Crystal	Symmetry	measured	Functional	Remark	Net moment [μB per atom]
MoCrB₄	P3m1, #156	-	DFT (r2SCAN)	the magnetic order is undecided	0.00
CsRbKAuPb3Sn	Pc	-	r²SCAN+rVV10	-	0.00
La4AsO2	Pnma	-	r²SCAN+rVV10	the magnetic order is undecided	0.00
Ca₂CoFe₂N₃	C2/c, #15	-	DFT (r2SCAN)	-	0.00
Co₉Ge	R32, #155	-	DFT (r2SCAN)	-	1.56
Co₂TiGe	Fm3̄m, #225	saturation moment per atom = 0.485 μB (L2_1 Heusler, 5 K, SQUID magnetometry)	DFT (r2SCAN)	-	0.50
BiCoMn₂O₆	P4₂/n, #86	-	r²SCAN+U+rVV10	the magnetic order is undecided	0.40
AgNiFeSnO5	Cmc21	-	r²SCAN+U	-	0.00
LaVP₂	Cmm2, #35	-	r²SCAN+rVV10	-	0.00
Ru₇C	P3̄m1, #164	-	DFT (r2SCAN)	-	0.00
La₂SbTe₂	Ibam, #72	-	r²SCAN+rVV10	-	0.00
Li₂CdSiTe₄	I4̄2m, #121	-	r²SCAN+rVV10	-	0.00